Simulation summary

## Cd4ZnSeTe4 (#119)
HISS results
atomic volume: 32.1 Å³ per atom

## K2NiF4-type dicalcium silicate (#139), biaxially strained by +1% in the (100) plane
SOGGA results
atomic volume: 10.7 Å³ per atom
lab value: unstrained Ca2SiO4 (P21/c): volume 12.24 Å³/atom (diffraction)

## NiAs-type magnesium oxide
PET-OMat-S (machine-learned potential) results
atomic volume: 9.9 Å³ per atom
lab value: MgO (Fm-3m): volume 9.28 Å³/atom (77 K, diffraction)

## Hg2Zn3SSe4 (#160), biaxially strained by +3.6% in the (11-20) plane
r2SCAN+SOC results
atomic volume: 25.6 Å³ per atom

## GeSe2 (I41/amd)
HISS results
atomic volume: 21.2 Å³ per atom

## Li3CeBi2 (#164), biaxially strained by +0.75% in the (10-10) plane
r2SCAN meta-GGA results
atomic volume: 24.5 Å³ per atom
lab value: unstrained Li3CeBi2 (P-3m1): volume 23.63 Å³/atom (200 K, diffraction)

## Pb5Sb2OTe (#123)
HSE06 hybrid DFT results
atomic volume: 30.2 Å³ per atom

## TiWNi2Zn2 (#164)
HSEsol+SOC results
atomic volume: 12.7 Å³ per atom